{"formula": "tetragonal BaZn2AgGa", "sg": "I4mm", "xc": "HSEsol", "calculated band gap Eg [eV]": 0.0}
{"formula": "tetragonal Cu2InBSe4", "sg": "I-4", "xc": "HSE06", "calculated band gap Eg [eV]": 1.8}
{"formula": "triclinic FeC2N2S2", "sg": "P-1", "xc": "GW (G₀W₀@r2SCAN)", "calculated band gap Eg [eV]": 1.2, "lab value": "FeC2N2S2 (C2/m): band gap = 3.2 eV (powder, diffuse reflectance)"}
{"formula": "orthorhombic CdHg2ZnSTe3", "sg": "Amm2", "xc": "HSE06", "calculated band gap Eg [eV]": 0.3}
{"formula": "trigonal AlBN2", "sg": "P3m1", "case": "-1% biaxial strain in the (0001) plane", "xc": "HSEsol", "calculated band gap Eg [eV]": 5.3}
{"formula": "SrTiO3", "sg": "R-3", "case": "+3% biaxial strain in the (10-10) plane, other dimensions held", "xc": "rSCAN", "calculated band gap Eg [eV]": 4.0, "lab value": "unstrained SrTiO3 (perovskite): band gap = 3.2 eV (approximate value)"}
{"formula": "orthorhombic CsCuS", "sg": "Cmcm", "case": "-1.2% uniaxial strain along [010]", "xc": "LDA", "calculated band gap Eg [eV]": 1.7}
{"formula": "CsK2InCl6", "sg": "R3", "case": "+1% biaxial strain in the (0001) plane", "xc": "SG4", "calculated band gap Eg [eV]": 3.8}
{"formula": "monoclinic tungsten trioxide", "sg": "P2_1/c", "xc": "r2SCAN+SOC", "calculated band gap Eg [eV]": 2.2, "lab value": "WO3 (monoclinic, P21/c): band gap = 2.8 eV"}
{"formula": "orthorhombic LiZrNO", "sg": "Pmmn", "xc": "sX-LDA", "calculated band gap Eg [eV]": 2.6}
{"formula": "tetragonal Y3Co2Pd", "sg": "P4/mmm", "xc": "HSE06", "calculated band gap Eg [eV]": 0.0}
{"formula": "rhombohedral LaInTe2", "sg": "R3m", "case": "+2% uniaxial strain along [11-20], other dimensions held", "xc": "HSE06", "calculated band gap Eg [eV]": 1.1}
{"formula": "trigonal ordered PbGe0.5Si0.5", "sg": "P3m1", "case": "on the lattice of Sn2GeSi", "xc": "PBEsol", "calculated band gap Eg [eV]": 0.0}
{"formula": "tetragonal Ba2BeN2", "sg": "I4/mmm", "case": "+1.5% uniaxial strain along [100]", "xc": "evGW0@r2SCAN", "calculated band gap Eg [eV]": 1.6}
{"formula": "Cs2ScO6Cl", "sg": "Fm-3m", "xc": "r2SCAN", "calculated band gap Eg [eV]": 0.3}
{"formula": "monoclinic YIn2ScN4", "sg": "Pm", "case": "on the lattice of YIn2GaN4", "xc": "M11", "calculated band gap Eg [eV]": 7.4}
{"formula": "orthorhombic MgHg4STe4", "sg": "Imm2", "xc": "HSEsol", "calculated band gap Eg [eV]": 0.2}
{"formula": "trigonal RbK3Na2As2", "sg": "P3m1", "case": "-3% uniaxial strain along [11-20], other dimensions held", "xc": "r2SCAN", "calculated band gap Eg [eV]": 0.6}
{"formula": "trigonal GaAsSiTe", "sg": "P3m1", "case": "on the lattice of GaAsSiSe", "xc": "HSE06+D3(BJ)", "calculated band gap Eg [eV]": 0.0}
{"formula": "monoclinic BaSr3Ca4Sn4", "sg": "Pm", "xc": "PBEsol", "calculated band gap Eg [eV]": 0.2}
{"formula": "In2Ga5Sb7", "sg": "I-4m2", "xc": "PBEsol", "calculated band gap Eg [eV]": 0.0}
{"formula": "tetragonal LiSr2NS", "sg": "P4/mmm", "xc": "HSE06", "calculated band gap Eg [eV]": 1.2}
{"formula": "γ′-tetracobalt nitride", "xc": "PBEsol+SOC", "calculated band gap Eg [eV]": 0.0}
{"formula": "hexagonal alumina", "sg": "P6_3/mmc", "case": "at 8 GPa", "xc": "r2SCAN", "calculated band gap Eg [eV]": 5.6, "lab value": "Al2O3 (α (corundum), R-3c) at ambient pressure: band gap = 9.0 eV (approximate value)"}
{"formula": "tetragonal TiPtAuAg", "sg": "I-4m2", "xc": "AM05", "calculated band gap Eg [eV]": 0.0}
{"formula": "Sc3Pt2Ga", "sg": "P4/mmm", "xc": "MS1", "calculated band gap Eg [eV]": 0.0}
{"formula": "orthorhombic FrAuS", "sg": "Cmcm", "xc": "PBEsol", "calculated band gap Eg [eV]": 1.2}
{"formula": "CuAgGa2S2Se2", "sg": "P1", "xc": "GW (G₀W₀@r2SCAN)", "calculated band gap Eg [eV]": 1.3}
{"formula": "trigonal MgZrTeO6", "sg": "P312", "xc": "DD-RSH-CAM", "calculated band gap Eg [eV]": 6.0}
{"formula": "orthorhombic ordered Mg0.75Zn0.25O", "sg": "Cmmm", "xc": "HSE06", "calculated band gap Eg [eV]": 5.3}
{"formula": "AlPOTeSe2", "sg": "P1", "xc": "TM", "calculated band gap Eg [eV]": 1.3}
{"formula": "triclinic Cs2Ga2Br3Cl3", "sg": "P1", "xc": "DD-RSH-CAM", "calculated band gap Eg [eV]": 6.4}